Calculated properties

Q: What does HSE06 give for MgZnAl₂As₂Te₂ in Pmc2₁?
A: The calculated energy gap is 2.25 eV.

Q: What does HSE06 give for Ca3Mn2Si3O12 in C2/c?
A: The calculated energy gap is 3.04 eV.

Task: estimate the r²SCAN result for Rb₂ZnSiH₆ in R3̄m.
Answer: calculated energy gap 3.79 eV

Q: What does r²SCAN give for MgMoN₂ in R3m?
A: The calculated energy gap is 0.96 eV.

Task: estimate the r²SCAN+rVV10 result for Ag₂CuAsSe₄ in I4̄.
Answer: calculated energy gap 0.00 eV

Q: What does HSE06 give for Zn₄₇Cr₁₅Sn₂N₆₄ in Cm?
A: The calculated energy gap is 2.03 eV.

Task: estimate the HSE06 result for Li₇BiSe₂ in Ibam.
Answer: calculated energy gap 1.86 eV

Task: estimate the r²SCAN result for Sc₃NbP₄ in Pm3̄m.
Answer: calculated energy gap 0.00 eV

Q: What does HSE06 give for InGaTeO₆ in P321?
A: The calculated energy gap is 3.04 eV.

Q: What does G0W0 with spin-orbit coupling give for GaV3O9 in C2/c?
A: The calculated energy gap is 4.55 eV.

Task: estimate the HSE06 result for SrBeS₂ in I4̄2d.
Answer: calculated energy gap 3.60 eV

Q: What does HSE06 with spin-orbit coupling give for wurtzite BP in P63mc?
A: The calculated energy gap is 1.67 eV.
In the lab, BP (F-43m) shows a band gap of 2.0 eV (298 K).

Task: estimate the HSE06 result for CsCuCl2 in I4/mcm.
Answer: calculated energy gap 4.34 eV

Task: estimate the PBE0 result for Tl₁₁CuPa₄F₃₂ in Cm.
Answer: calculated energy gap 4.07 eV

Task: estimate the HSE06 result for Sc₃AlC₃ in Pnma.
Answer: calculated energy gap 0.64 eV

Task: estimate the r²SCAN result for Sc₂ZrC in R3̄m.
Answer: calculated energy gap 0.00 eV

Q: What does HSE06 give for CuSbF6 in R-3?
A: The calculated energy gap is 0.74 eV.

Task: estimate the r²SCAN result for Ca2PbSnSi2O10 in P21/m.
Answer: calculated energy gap 2.02 eV

Task: estimate the HSE06 result for Ca2BiTaO6 in R3.
Answer: calculated energy gap 4.15 eV

Q: What does DD-r²SCANH with spin-orbit coupling give for WMoO6 in Pmn21?
A: The calculated energy gap is 3.17 eV.

Q: What does DD-RSH-CAM with spin-orbit coupling give for CaGeN₂ in I4̄2d?
A: The calculated energy gap is 4.44 eV.

Task: estimate the r²SCAN result for FeIrAl2 in Fm-3m.
Answer: calculated energy gap 0.00 eV

Q: What does HSE06 give for Al₂SeS in R3m?
A: The calculated energy gap is 2.53 eV.

Q: What does HSEsol give for CaBe2N2 in P21/c?
A: The calculated energy gap is 3.13 eV.

Q: What does HSE06 give for BaSrSiO₄ in P3?
A: The calculated energy gap is 6.03 eV.

Task: estimate the HSE06 result for HfTiSe₃S in Pm.
Answer: calculated energy gap 0.60 eV

Task: estimate the r²SCAN+rVV10 result for BeF₂ in C2/m.
Answer: calculated energy gap 9.00 eV

Task: estimate the HSE06 result for MgCd2ZnSe4 in I-4.
Answer: calculated energy gap 2.18 eV

Task: estimate the HSE06 result for Ba₂As₂O₇ in C2/c.
Answer: calculated energy gap 5.73 eV

Task: estimate the r²SCAN result for Ta₃RhGe₂C in Fd3̄m.
Answer: calculated energy gap 0.00 eV

Q: What does HSE06 give for Zn₃V₂O₈ in P4₃32?
A: The calculated energy gap is 4.29 eV.
Experiment gives Zn3V2O8 (Cmce) a band gap of 2.96 eV (powder, UV-vis absorption edge with integrating sphere).

Q: What does r²SCAN give for Sc₃Ir₄Hg₂ in I4/mmm?
A: The calculated energy gap is 0.00 eV.